DFT results

Al2 Au1 Ni1 (#156) was studied in EAM (force field) (remark: doubtful: it relaxed to a cell whose proportions differ from the given one's by over 8%), where its volume equals 16 Å³ per atom. Y3Ni2Au (P4/mmm) was studied in r²SCAN (remark: without LO-TO splitting), where its top optical phonon equals 179 cm⁻¹. Rb3TaS2Se2 (Fmm2) was studied in PBEsol, where its computed smallest direct gap equals 2.354 eV. Within r²SCAN, Hg3 S1 Se2 (#119) (constrained to the Cd₃SSe₂ lattice) is found to have a lowest optical phonon at the zone centre (negative if imaginary) of 10.84 cm⁻¹. Ru1 Ti5 (#123) was studied in r²SCAN, where its density of states within about 0.2 eV of the Fermi level equals 1.276 states/eV per atom. Al1 In1 Mg1 (#74) was studied in AM05, where its energy of formation equals 0.1 eV per atom. Within r²SCAN, Cu1 Li2 S4 Sb1 (#82) is found to have a volume of 21 Å³ per atom. Within r²SCAN, As1 Pb1 Sb1 Zn1 (#9) (constrained to the ZnSnAsSb lattice) is found to have a lowest optical phonon at the zone centre (negative if imaginary) of 37.35 cm⁻¹. Within LDA+SOC, Ca2RhSi (Amm2) is found to have a density of states within about 0.2 eV of the Fermi level of 0.530 states/eV per atom and a mean Fermi velocity of 3.899 10⁵ m/s. Within r²SCAN, Be1 Cd3 Se4 (#121) (remark: without LO-TO splitting) is found to have a top optical phonon of 442 cm⁻¹. Ti2MnRu (Fm-3m) was studied in PET-OMat-S (machine-learned potential), where its energy of formation equals -0.5 eV per atom. La1 S4 Sc3 (#221) ((001) biaxial strain, ε = +0.75%) was studied in SCAN+rVV10, where its density of states within about 0.2 eV of the Fermi level equals 0.565 states/eV per atom, its energy relative to the unstrained cell equals 1.328 meV/atom and its mean in-plane stress, positive in tension equals 1.745 GPa. Within SevenNet-l3i5 (machine-learned potential), zinc-blende BeSe (F-43m) (+2.4% biaxial strain in the (111) plane, other dimensions held) is found to have an energy relative to the unstrained cell of 11.56 meV/atom and a mean in-plane stress, positive in tension of 4.178 GPa. Within r²SCAN, Nb6RhAu (Pm-3) is found to have a volume of 17 Å³ per atom. Al4 As4 Ga1 P1 (#44) was studied in DD-RSH-CAM, where its computed smallest direct gap equals 2.436 eV. As1 In3 Te4 Zn1 (#1) was studied in PBEsol, where its mean electron mass equals 0.06 electron masses. Within PBEsol, Ir1 Mo1 Pd2 (#63) is found to have a bulk modulus of 273 GPa. Si3Ge5 (Pmm2) was studied in PBEsol, where its computed band gap equals 0.2 eV. Within r²SCAN+SOC, Al6 Ti1 V1 (#123) is found to have a density of states within about 0.2 eV of the Fermi level of 0.326 states/eV per atom. Within r²SCAN, K2 Pb2 S3 (#12) is found to have a mean electronic relative permittivity of 5.559 and a long-wavelength refractive index (mean over directions) of 2.358. Within PBEsol, Pb3 S2 Te1 (#164) is found to have an energy of formation of -0.5 eV per atom. As1 Rb1 Zn1 (#129) was studied in N12 (remark: doubtful: the gap is so narrow that the bands may be crossed or inverted), where its computed smallest direct gap equals 0.094 eV. Cd3 Mg1 Te4 (#160) was studied in PBEsol (remark: doubtful), where its mean electronic relative permittivity equals 7.933 and its long-wavelength refractive index (mean over directions) equals 2.817. In the lab, Al1 In3 P4 (alloy, P63mc) shows a band gap of 2.05 eV (nanostructure, 300 K, cathodoluminescence). Within PBEsol, Al1 In3 P4 (#115) is found to have a computed band gap of 1.1 eV. C1 Sc2 Se1 (#194) was studied in PET-OMAD-S (machine-learned potential), where its energy of formation equals -1.2 eV per atom. ScSbO4 (Cmmm) (+0.8% uniaxial strain along [010]) was studied in PET-OMat-S+D3(BJ) (machine-learned potential), where its volume equals 12 Å³ per atom. yttrium hafnate (Y₂Hf₂O₇) (#12) was studied in MACE-MPA-0 (machine-learned potential), where its energy of formation equals -3.7 eV per atom. Br4 I2 Mg1 Th1 (#12) was studied in HSE06+D3(BJ), where its hole mass (harmonic mean over directions) equals 1.542 m_e, its highest zone-centre vibration of the computed cell equals 294.1 cm⁻¹ and its energy of mixing from MgThI6 and MgThBr6 in the P-31m structure equals 4.890 meV/atom. S1 Se2 Te1 Zn4 (#121) was studied in Stillinger-Weber (force field), where its elastic constant C44 equals 41.05 GPa, its Poisson's ratio (Hill average) equals 0.308, its longitudinal speed of sound in a polycrystal equals 4.860 km/s, its transverse speed of sound in a polycrystal equals 2.561 km/s and its elastic Debye temperature equals 297.5 K. Cd1 S2 Zn1 (#115) was studied in HSE06 (remark: doubtful: it includes the strain energy of another functional's geometry), where its energy of mixing from ZnS and CdS in the F-43m structure equals 16.51 meV/atom. Within PET-OMat-S (machine-learned potential), As1 Na4 P1 Zn1 (#160) is found to have an energy of formation of -0.4 eV per atom. Within r²SCAN, CdHg5S2Se4 (P1) (+0.5% biaxial strain in the (001) plane) is found to have a lowest optical phonon at the zone centre (negative if imaginary) of 19.44 cm⁻¹.